{"formula": "Ga2AlPAs2", "sg": "I-4m2", "xc": "GFN1-xTB (tight binding)", "remark": "without LO-TO splitting", "highest zone-center phonon frequency [cm-1]": 352}
{"formula": "HfGeO4", "sg": "I-4m2", "xc": "SevenNet-l3i5 (machine-learned potential)", "remark": "without LO-TO splitting", "highest zone-center phonon frequency [cm-1]": 699}
{"formula": "wurtzite cadmium selenide", "sg": "P6_3mc", "case": "uniaxial strain ∥ [11-20]: -1.5%", "xc": "Stillinger-Weber (force field)", "remark": "without LO-TO splitting", "highest zone-center phonon frequency [cm-1]": 262}
{"formula": "tetragonal ordered Si0.5Ge0.5", "sg": "I-4m2", "xc": "Tersoff (force field)", "remark": "without LO-TO splitting", "highest zone-center phonon frequency [cm-1]": 508, "lab value": "Si0.5Ge0.5 (diamond-type random alloy, Fd-3m): highest zone-centre phonon 490 cm⁻¹ (film, 300 K, Raman scattering)"}